## Pb6Se3TeS2 (P2)
PET-OMat-S (machine-learned potential) results
remark: without LO-TO splitting
highest zone-center phonon frequency: 192 cm-1

## copper tungsten sulfide, 2D sheet, uniaxially strained in-plane by +4%, normal to a shortest lattice vector, remaining dimensions unchanged
PET-OMat-S (machine-learned potential) results
remark: without LO-TO splitting
highest zone-center phonon frequency: 441 cm-1

## CoPtSi2 (P21)
PET-OMat-S (machine-learned potential) results
remark: without LO-TO splitting
highest zone-center phonon frequency: 341 cm-1

## GaAl2P3 (Imm2)
GFN1-xTB (tight binding) results
remark: without LO-TO splitting
highest zone-center phonon frequency: 386 cm-1

## ordered Ga0.75Al0.25As (P-4m2), +1% (001) biaxial strain
r²SCAN+D3(BJ) results
remark: without LO-TO splitting
highest zone-center phonon frequency: 383 cm-1

## InAlO3 (Pm-3m), on the lattice of LaAlO3
MACE-MPA-0 (machine-learned potential) results
remark: without LO-TO splitting
highest zone-center phonon frequency: 610 cm-1

## Sr3LaSi8 (R32)
DFT-PBEsol results
remark: without LO-TO splitting
highest zone-center phonon frequency: 433 cm-1

## ordered W0.5Mo0.5SSe (P-6m2), -3% (0001) biaxial strain
PET-OMat-S+D3(BJ) (machine-learned potential) results
remark: without LO-TO splitting
highest zone-center phonon frequency: 463 cm-1

## lanthanum yttriate (P3m1), -1.2% (0001) biaxial strain
DFT-PBE results
remark: without LO-TO splitting
highest zone-center phonon frequency: 477 cm-1

## Co2PtNiSi4 (Pm)
GFN1-xTB (tight binding) results
remark: doubtful: it relaxed to a cell whose proportions differ from the given one's by over 8%; without LO-TO splitting
highest zone-center phonon frequency: 385 cm-1

## LaInTe3 (P3m1)
r²SCAN+D3(BJ) results
remark: without LO-TO splitting
highest zone-center phonon frequency: 190 cm-1

## rock-salt TiN (Fm-3m)
GFN1-xTB (tight binding) results
remark: without LO-TO splitting
highest zone-center phonon frequency: 289 cm-1

## Sc3AlN4 (P-43m), -1.5% uniaxial strain along [110]
DFT-PBEsol results
remark: without LO-TO splitting
highest zone-center phonon frequency: 635 cm-1

## InGaAlSb3 (P3m1)
AM05 results
remark: without LO-TO splitting
highest zone-center phonon frequency: 317 cm-1

## InGa2Al3P6 (P31m)
DFT-PBE results
remark: without LO-TO splitting
highest zone-center phonon frequency: 415 cm-1

## MgSiNSb (P3m1), -2% [0001] uniaxial strain
RPBE results
remark: without LO-TO splitting
highest zone-center phonon frequency: 845 cm-1

## ordered Sn0.2Si0.8C (I-4m2)
PET-OMat-S (machine-learned potential) results
remark: without LO-TO splitting
highest zone-center phonon frequency: 858 cm-1

## wurtzite zinc monosulfide, +2.25% [0001] uniaxial strain
DFT-r2SCAN results
remark: without LO-TO splitting
highest zone-center phonon frequency: 329 cm-1
lab value: unstrained ZnS (F-43m): highest zone-centre phonon 277.5 cm⁻¹ (16 K, Raman scattering)

## BaMoS3 (P63/mmc)
PET-OMat-S (machine-learned potential) results
remark: without LO-TO splitting
highest zone-center phonon frequency: 355 cm-1

## boron nitride, 2D sheet, under an in-plane biaxial strain of +1.5%
Tersoff (force field) results
remark: without LO-TO splitting
highest zone-center phonon frequency: 1573 cm-1

## NbMo2 (Fmmm)
MACE-MPA-0 (machine-learned potential) results
remark: without LO-TO splitting
highest zone-center phonon frequency: 218 cm-1

## fluorite cadmium difluoride (Fm-3m)
DFT-PBE results
remark: without LO-TO splitting
highest zone-center phonon frequency: 287 cm-1
lab value: highest zone-centre phonon 315 cm⁻¹ (300 K, Raman scattering)

## cadmium monosulfide (P63/mmc)
DFT-PBEsol results
remark: without LO-TO splitting
highest zone-center phonon frequency: 264 cm-1
lab value: CdS (F-43m): highest zone-centre phonon 246 cm⁻¹ (film, 4.1 nm, 100 K, in situ resonant Raman)

## Ga4Al3Sb7 (R3m)
PET-OMat-S (machine-learned potential) results
remark: without LO-TO splitting
highest zone-center phonon frequency: 316 cm-1

## PbRu3O8 (C2/m)
MACE-MPA-0 (machine-learned potential) results
remark: without LO-TO splitting
highest zone-center phonon frequency: 618 cm-1

## GeSSe, 2D sheet
DFT-PBE results
remark: without LO-TO splitting
highest zone-center phonon frequency: 353 cm-1

## tetragonal strontium acetylide, -1.5% [110] uniaxial strain
DFT-PBEsol results
remark: without LO-TO splitting
highest zone-center phonon frequency: 1839 cm-1
lab value: unstrained SrC2 (I4/mmm): highest zone-centre phonon 1852 cm⁻¹ (Raman)

## AlBiO3 (R-3), ε_biax = +2.4% in the (0001) plane, all other strains zero
MACE-MPA-0+D3(BJ) (machine-learned potential) results
remark: without LO-TO splitting
highest zone-center phonon frequency: 631 cm-1

## dipalladium silicide (Fm-3m), +0.5% (001) biaxial strain
PET-OMat-S (machine-learned potential) results
remark: without LO-TO splitting
highest zone-center phonon frequency: 306 cm-1

## HfVN2 (Pmmn)
MACE-MPA-0 (machine-learned potential) results
remark: without LO-TO splitting
highest zone-center phonon frequency: 549 cm-1

## MoAg (Cmmm)
DFT-PBEsol results
remark: without LO-TO splitting
highest zone-center phonon frequency: 212 cm-1

## ordered Sn0.5Ge0.25Si0.25 (P3m1), P = 4.5 GPa
RPBE results
remark: without LO-TO splitting
highest zone-center phonon frequency: 349 cm-1